Simulation summary

According to r²SCAN, a (110) slab of Fe13Ge2 (space group P-1, No. 2) has an electron work function of 4.1 eV.
According to DD-RSH-CAM with spin-orbit coupling, SrTiN2 (space group P4/nmm, No. 129) has a calculated bandgap of 2.3 eV. Experiment gives SrTiN2 (P4/nmm) a band gap of 1.63 eV (polycrystal, optical absorption edge).
At the r2SCAN+rVV10 level, TaNbSe (space group P4/nmm, No. 129) shows a degree of elongation of the equilibrium particle shape of 1, an equilibrium morphology flatness of 5.49, a percentage of total facet area from the dominant form in the equilibrium morphology of 72 %, a weighted surface energy of the Wulff shape of 0.659 J/m², an energy of formation for a particle 5 nanometres in size of -0.466 eV atom⁻¹ and a degree of sphericity of the equilibrium crystal habit of 0.60.
According to vdW-DF3-opt2, TiNbTe4 (space group P2/m) has a V/N of 26 A^3/atom.
According to r2SCANh, La3GaO6 (space group Cmc21, No. 36) has a calculated smallest valence-to-conduction band separation at the same k-point of 5.43 eV, a mass per unit volume of 6.15 g cm⁻³ and a ΔE vs. competing phases of -6 meV per atom.
At the r²SCAN level, O at an interstitial site in FeAl6 (space group Cmcm, No. 63) shows a relaxation volume of one O interstitial of 7.2 Å³ and a difference in total cell magnetic moment (with minus without one interstitial O atom) of 0.00 μ_B.
At the HSE06 level, YP5 (space group P21/m, No. 11) shows a calculated smallest valence-to-conduction band separation at the same k-point of 1.36 eV.
At the PBEsol level, Cr3C2 (space group Cmcm, No. 63) shows a V/N of 9 A^3/atom. In the lab, Cr3C2 (Pnma) shows a volume of 8.98 Å³/atom (diffraction).
At the r2SCAN+rVV10 level, Sm2Te3 (space group Immm, No. 71) shows a mass per unit volume of 6.17 g cm⁻³ and a ΔE vs. competing phases of 51 meV per atom. Experiment gives Sm2Te3 (phase not stated) a density of 7.31 g/cm³.
At the r²SCAN level, ScTaN2 (space group P63/mmc, No. 194) shows a G-modulus of 211 GPa and a Young's modulus of 511 GPa.
According to r²SCAN, Pd3Bi (space group Pmma, No. 51) has a G-modulus of 30 GPa and a Young's modulus of 84 GPa.
According to r2SCAN+rVV10, NaZr3Te6 (space group P-3m1, No. 164) has a total magnetic moment per atom of 0.0 Bohr magnetons per atom.